Comparing methods with experiment: volume

Rb2PuO2Cl4 (C2/m): calculated: DFT-PBEsol 26.16 Å³/atom; CHGNet 0.3.0 (machine-learned potential) 29.29 Å³/atom; DFT (r2SCAN) 27.03 Å³/atom | experiment: 26.12 Å³/atom (100 K, diffraction)
pyrochlore Cd2Ta2O7: calculated: DFT-PBEsol 12.76 Å³/atom; DFT-PBE 13.16 Å³/atom; hybrid DFT (HSE06) 12.76 Å³/atom | experiment: 12.71 Å³/atom (diffraction)
UIr2 (Fd-3m): calculated: DFT (r2SCAN) 17.78 Å³/atom; DFT-PBEsol 17.1 Å³/atom; PBEsol+D3(BJ) 16.63 Å³/atom | experiment: 17.64 Å³/atom (diffraction)
BeP2O6 (C2221): calculated: DFT (r2SCAN) 12.67 Å³/atom | experiment: 12.13 Å³/atom (diffraction)
CsCl-type LuAu: calculated: PET-OMAD-S (machine-learned potential) 21.23 Å³/atom; DFT-PBEsol 21.04 Å³/atom; DFT (LDA) 20.34 Å³/atom | experiment: 21.35 Å³/atom (diffraction)
TlH2PO4 (P-1): calculated: r2SCAN+rVV10 12.57 Å³/atom; DFT (r2SCAN) 13.12 Å³/atom | experiment: 13.03 Å³/atom (210 K, diffraction); 12.98 Å³/atom (180 K, diffraction)
C7H9N3O4 (P-1): calculated: r2SCAN+rVV10 8.76 Å³/atom | experiment: 9.62 Å³/atom (298 K, diffraction)
C3H3O2N4I (P-1): calculated: r2SCAN+rVV10 12.46 Å³/atom | experiment: 13.07 Å³/atom (150 K, diffraction)
U3Ni3Sn4 (I-43d): calculated: DFT (r2SCAN) 21.03 Å³/atom | experiment: 20.44 Å³/atom (diffraction)
CsAs3O8 (C2/c): calculated: DFT (r2SCAN) 14.74 Å³/atom; hybrid DFT (HSE06) 14.78 Å³/atom; r2SCAN+rVV10 14.5 Å³/atom | experiment: 14.53 Å³/atom (293 K, diffraction)
BaAl(BO3)F2 (P63/m): calculated: DFT (r2SCAN) 12.11 Å³/atom; DFT-PBEsol 11.94 Å³/atom; r2SCAN+D4 12.03 Å³/atom | experiment: 12.12 Å³/atom (diffraction)
Dy3Mn3Ga2Si (P-62m): calculated: DFT (r2SCAN) 19.93 Å³/atom | experiment: 19.87 Å³/atom (diffraction)